Simulation summary

Cr3Co7 (space group #12), lattice parameters set to Cr3Ir7 values by PBEsol (remark: doubtful) → net magnetic moment 0.55 μB/atom
Co4PtNi (space group #25) by HSE06 → formation energy -0.22 eV/atom
ScRhSi (space group #62) by LDA → density of states within about 0.4 eV of the Fermi level 0.498 states/eV per atom
C4H8N10O8 (space group #2), at 4.5 GPa by HSEsol → calculated band gap 3.56 eV
Mg3Pt2In2 (space group R-3m) by PET-OMat-S (machine-learned potential) → bulk modulus 85 GPa
CuCrO2 (space group P63/mmc), -0.75% biaxial strain in the (0001) plane by LDA → largest spin moment on one atom 2.623 μB; vs observed: CuCrO2 (R-3m): ordered moment = 2.8 μB (for Cr, give or take 0.2, the largest moment of an elliptical helix, at 5 K, by neutron diffraction, on a single crystal)
Bi2Sb2Se3Te3 (space group R3m), R3m order with 20% unlike pairs by HSE06+D3(BJ) → calculated band gap 0.50 eV
HfZrGe2O8 (space group #6) by r2SCAN → mean distance from the Ge site to its 5 nearest neighbours 1.843 Å